Compound, Symmetry, Case, Method, Remark, Result, measured
Bi4SeS2, R-3m, -, r2SCAN+SOC, -, D(E) averaged from about 0.2 eV below to about 0.2 eV above EF 0.147 states/eV per atom, -
In5PSb4, Cmmm, -, DFT-r2SCAN, -, D(E) averaged from about 0.2 eV below to about 0.2 eV above EF 0.448 states/eV per atom, -
ScHfTi5Nb, Amm2, -, DFT-PBEsol, -, D(E) averaged from about 0.2 eV below to about 0.2 eV above EF 1.041 states/eV per atom, -
VWZr2C4, R-3m, -, DFT-r2SCAN, -, D(E) averaged from about 0.2 eV below to about 0.2 eV above EF 0.377 states/eV per atom, -
TiNi, P4/nmm, -, MS0, -, D(E) averaged from about 0.2 eV below to about 0.2 eV above EF 1.230 states/eV per atom; mean Fermi velocity ⟨vF⟩ 2.255 10⁵ m/s, -
Au2GaAl2, Cmc21, -, DFT-HSE06, doubtful, D(E) averaged from about 0.2 eV below to about 0.2 eV above EF 0.251 states/eV per atom, -
MnNiZn2, I4/mmm, under an applied pressure of 3 GPa, r2SCAN+rVV10, -, D(E) averaged from about 0.2 eV below to about 0.2 eV above EF 0.364 states/eV per atom; mean Fermi velocity ⟨vF⟩ 5.946 10⁵ m/s; spin polarization P close to the Fermi level -11.94 %; largest local magnetic moment (spin contribution) 3.688 Bohr magnetons, -
Ta2Si3C2Ge3, R3m, -, DFT-r2SCAN, -, D(E) averaged from about 0.2 eV below to about 0.2 eV above EF 0.519 states/eV per atom, -
RhPt3, Pmmn, -, DFT-PBEsol, -, D(E) averaged from about 0.2 eV below to about 0.2 eV above EF 1.994 states/eV per atom; Hill shear modulus 80.00 GPa; Young's modulus E in the Hill approximation 219.5 GPa; Poisson's ratio (Voigt–Reuss–Hill average) 0.372; longitudinal wave speed cL in a polycrystal 4.496 km s⁻¹; polycrystalline shear wave velocity 2.032 km s⁻¹, "RhPt3 (alloy, Fm-3m): Young's modulus 201.3 GPa (compiled from Darling)"
SnAu2SbBi2, Cm, -, HISS+SOC, "doubtful: the k-mesh, or the interpolation on it, may be too coarse", D(E) averaged from about 0.2 eV below to about 0.2 eV above EF 0.284 states/eV per atom, -
AgAuS2, C2/m, "+2.25% biaxial strain in (010), no Poisson relaxation", rev-vdW-DF2, -, "D(E) averaged from about 0.2 eV below to about 0.2 eV above EF 0.106 states/eV per atom; energy relative to the unstrained structure 4.426 meV per atom; average in-plane normal stress (+ tensile, − compressive) 1.548 GPa", -
Ba2SrScO6, Fm-3m, under an applied pressure of 4 GPa, OFR2, -, D(E) averaged from about 0.2 eV below to about 0.2 eV above EF 1.450 states/eV per atom, -
GdSn, Pm-3m, on the lattice of LaSn, PBEsol+U, doubtful, D(E) averaged from about 0.2 eV below to about 0.2 eV above EF 1.228 states/eV per atom, -
Hf3Zr3VBi2, P-62m, -, r2SCAN+SOC, -, D(E) averaged from about 0.2 eV below to about 0.2 eV above EF 0.794 states/eV per atom, -
MgAuSb, F-43m, -, r2SCAN+D3(BJ), -, D(E) averaged from about 0.2 eV below to about 0.2 eV above EF 0.135 states/eV per atom, -
Mo2GaSi, P63/mmc, -, optB88-vdW, -, D(E) averaged from about 0.2 eV below to about 0.2 eV above EF 0.590 states/eV per atom, -